## trigonal B2NP (P3m1, #156), +2% uniaxial strain along [0001]
PBEsol results
cell volume per atom: 8.8 Å³ per atom

## monoclinic Ti5NbC3N3 (Cm, #8), -2.4% uniaxial strain along [100]
r2SCAN results
cell volume per atom: 9.9 Å³ per atom

## Ba2CaHf3O9 (Amm2), +2.4% uniaxial strain along [100]
PET-OMAD-S (machine-learned potential) results
cell volume per atom: 14.3 Å³ per atom

## B3PSb2 (P3m1), +1% biaxial strain in the (0001) plane
r2SCAN results
cell volume per atom: 16.2 Å³ per atom

## orthorhombic In2GaAlSb4 (Pmm2, #25)
LDA results
cell volume per atom: 30.9 Å³ per atom

## hexagonal WReS2Se2 (P-6m2, #187), at 6 GPa
PBE+D3(BJ) results
cell volume per atom: 17.1 Å³ per atom

## tetragonal CdHgSe2 (P4/mmm, #123)
PBEsol results
cell volume per atom: 22.6 Å³ per atom

## hexagonal TaN (P63/mmc, #194)
PBE results
cell volume per atom: 10.8 Å³ per atom
measured: volume = 9.89 Å³/atom (diffraction)

## C15 KBi2
PBEsol results
cell volume per atom: 35.2 Å³ per atom

## tetragonal SnGeSi6 (P-42m, #111), at 6 GPa
LDA results
cell volume per atom: 20.2 Å³ per atom

## monoclinic HfGe2Si3N8 (Cm, #8), +0.8% uniaxial strain along [001]
PBEsol results
cell volume per atom: 9.8 Å³ per atom

## Pb3ZrTi2O9 (Pmm2)
SevenNet-l3i5 (machine-learned potential) results
remark: doubtful: it relaxed to a cell whose proportions differ from the given one's by over 8%
cell volume per atom: 14.5 Å³ per atom

## beta-Sb2Te3
LDA results
cell volume per atom: 31.1 Å³ per atom
measured: Sb2Te3 (R-3m): volume = 31.24 Å³/atom (diffraction)

## tetragonal TeSe3 (P4/mmm, #123), +1.6% uniaxial strain along [001]
LDA results
cell volume per atom: 23.7 Å³ per atom

## hexagonal Zn3SeTe2 (P63mc, #186)
PBE results
cell volume per atom: 27.6 Å³ per atom

## beta-Si3N4
PBE results
cell volume per atom: 10.6 Å³ per atom
measured: volume = 10.42 Å³/atom (diffraction)

## monoclinic SnGeSi6O16 (C2, #5), +1% biaxial strain in the (010) plane
rigid-ion Morse (force field) results
cell volume per atom: 15.2 Å³ per atom

## cubic CuAlCr4S8 (F-43m, #216), +0.5% biaxial strain in the (111) plane
MACE-MPA-0 (machine-learned potential) results
cell volume per atom: 17.7 Å³ per atom

## MoSi2-type Zr2Pd
PET-OMat-S (machine-learned potential) results
cell volume per atom: 20.1 Å³ per atom
measured: volume = 19.87 Å³/atom (diffraction)

## monoclinic Ge5SiN8 (Pm, #6), -2% uniaxial strain along [001]
MACE-MPA-0 (machine-learned potential) results
cell volume per atom: 12.2 Å³ per atom

## trigonal WMo2N3 (P-3m1, #164), +2% uniaxial strain along [0001]
r2SCAN results
cell volume per atom: 10.1 Å³ per atom

## zinc-blende GaN (F-43m)
PBEsol results
cell volume per atom: 11.4 Å³ per atom
measured: GaN (P63mc): volume = 11.52 Å³/atom (diffraction)

## SiGe (P63/mmc)
AM05 results
cell volume per atom: 17.5 Å³ per atom

## MgAl (R-3m)
MACE-MPA-0 (machine-learned potential) results
cell volume per atom: 19.6 Å³ per atom

## rhombohedral MnSe (R-3m, #166)
PET-OMat-S (machine-learned potential) results
cell volume per atom: 19.9 Å³ per atom
measured: MnSe (P63mc): volume = 24.70 Å³/atom (diffraction)

## CoNiGe2 (Pmn21)
PBE results
cell volume per atom: 13.5 Å³ per atom

## trigonal Hf2SSe3 (P3m1, #156)
LDA results
cell volume per atom: 22.8 Å³ per atom

## cubic GaBi (Pm-3m, #221)
r²SCAN+SOC results
cell volume per atom: 26.0 Å³ per atom

## trigonal BaCd2CTe (P3m1, #156)
vdW-DF-C09 results
cell volume per atom: 25.2 Å³ per atom

## tetragonal Co2Cu (I4/mcm, #140)
PET-OMat-S (machine-learned potential) results
cell volume per atom: 11.8 Å³ per atom

## ZrNbCN (P4mm)
r2SCAN results
cell volume per atom: 11.7 Å³ per atom

## hexagonal ZnTe (P63/mmc, #194)
PBEsol results
cell volume per atom: 22.9 Å³ per atom
measured: ZnTe (F-43m): volume = 28.08 Å³/atom (diffraction)